Computed values

According to GGA-PBEsol, a Ga<sub>Si</sub> center (site 1 of 2) in Ge1 N4 Si2 (P2<sub>1</sub>/m, #11) (1 in 8) (remark: doubtful: the moment doesn't fit the electron count, so bands are partly filled on this k-mesh) has a M<sub>tot</sub> per cell of 0.705 Bohr magnetons and a maximum site-projected spin moment of 0.148 Bohr magnetons.

According to GGA-PBE, B2 iron monoaluminide has a magnetization M of 0.35 μB per atom.

According to optB88-vdW, ordered Hf<sub>0.5</sub>Ti<sub>0.5</sub>Te<sub>2</sub> (C2/m, #12) has a near-Fermi-level density of states (DOS, window half-width ≈ 0.4 eV) of 0.389 states/eV per atom.

At the revTPSS level, an α-rhodium sesquioxide(0001) slab (7.0 Å film) shows an ionization potential (IP) of 4.84 eV.

According to HSE06@PBE, Ga2 S2 Te1 (I4<sub>1</sub>md, #109) has a calculated smallest direct gap of 2.918 eV.

According to DFT-LDA, Al1 N6 Sc3 Y2 (Pmmm, #47) (remark: doubtful: it includes the strain energy of another functional's geometry) has an enthalpy of formation of -2.00 eV atom⁻¹.

At the r²SCAN+D3(BJ) level, an As<sub>Se</sub> center in 1T-titanium diselenide (P-3m1, #164) (5.56% As) shows an a-axis lattice constant of 3.540 angstrom, a c-axis lattice parameter of 5.940 angstrom, an average distance from the impurity site to the 3 nearest atoms of 2.523 angstrom and a relative change in mean atomic volume of -1.247 %.

At the GGA-PBEsol level, an ordered Sb<sub>2</sub>Se<sub>1.5</sub>Te<sub>1.5</sub>(010) slab (C2/m, #12) (8.3 Å film) shows a surface energy σ of 0.36 J/m2.

According to PET-OMAD-S (machine-learned potential), an Ir1 Ru1 Si2(110) slab (P4/mmm, #123) (14.8 Å film) has a surface energy σ of 0.95 J/m2.

According to PBE+D3(BJ), an O<sub>N</sub> center (site 2 of 2) in beta-tin(IV) nitride (P6<sub>3</sub>/m, #176) (1 in 16) has a calculated energy of the lowest unoccupied state relative to the highest occupied state of 0.000 eV.

At the GGA-PBEsol level, a Pd<sub>Ni</sub> center (site 2 of 3) in Al2 Cu3 Ni3 (P-4m2, #115) (1 in 12) shows a near-Fermi-level density of states (DOS, window half-width ≈ 0.4 eV) of 0.377 states/eV per atom.

According to PBE+D3(BJ), Ga4 S2 Se1 Te1 (P3m1, #156) has a K<sub>0</sub> of 32 GPa.

At the GGA-PBE level, a rock salt strontium sulphide(110) slab (8.5 Å film) shows an EA of 1.99 eV.

According to GGA-PBEsol, BaMg2Pb2 (P4/nmm) has a volume of 29.8 Å³ per atom. As measured, it has a volume of 30.27 Å³/atom (diffraction).

According to GGA-PBEsol, a neutral O interstitial in Al2Pd3 (I4/mmm) (25-atom cell, Al-rich) (remark: doubtful: it includes the strain energy of another functional's geometry) has an energy of formation of -1.61 eV.

At the GGA-PBE level, Al2 Ni3 Ti1 (P-3m1, #164) shows a near-Fermi-level density of states (DOS, window half-width ≈ 0.2 eV) of 0.387 states/eV per atom.

At the GGA-PBEsol level, a C<sub>Ge</sub> center in zinc blende Si<sub>0.5</sub>Ge<sub>0.5</sub> (F-43m, #216) (3.7% C) shows an a-axis lattice constant of 5.512 angstrom, an average distance from the impurity site to the 4 nearest atoms of 2.033 angstrom and a relative change in mean atomic volume of -2.402 %.

According to SevenNet-l3i5 (machine-learned potential), Al2 Cl3 F3 (Fmmm, #69) has a Voigt–Reuss–Hill shear modulus of 46.23 GPa, a VRH Young's modulus of 114.5 GPa, a highest phonon frequency at q = 0 for the cell used in the calculation of 545.6 cm⁻¹, a ν<sub>H</sub> of 0.238, a longitudinal wave velocity of the polycrystalline aggregate of 7.242 km/s and an isotropic aggregate V<sub>S</sub> of 4.246 km/s.

At the MACE-MPA-0 (machine-learned potential) level, Ge1 Nb1 Si3 W1 (Amm2, #38) shows a volume of 14.3 Å³ per atom.

At the GGA-PBE level, an ordered Sn<sub>0.25</sub>Ge<sub>0.75</sub>(100) slab (Pmn2<sub>1</sub>, #31) (8.4 Å film, hydrogen-capped) shows an ionization potential (IP) of 4.74 eV.

According to SevenNet-l3i5 (machine-learned potential), an Al<sub>Cd</sub> center in Cd2 Hg1 S3 (Imm2, #44) (under -0.75% of biaxial strain in the (001) plane, 1 in 10) has a substitutional energy of -1.14 eV.

At the r2SCAN meta-GGA level, Ag substituting for Cd in CdAl2Te4 (I41/amd) (1 in 4) shows a substitutional energy of 1.17 eV.

According to GGA-PBE, the (10-10) surface of wurtzite BP (P63mc) (11.0 Å film) has an EA of 4.46 eV.

According to GGA-PBEsol, the (11-20) surface of NiFe (R-3m) (8.7 Å film) has a calculated bandgap energy of 0.00 eV.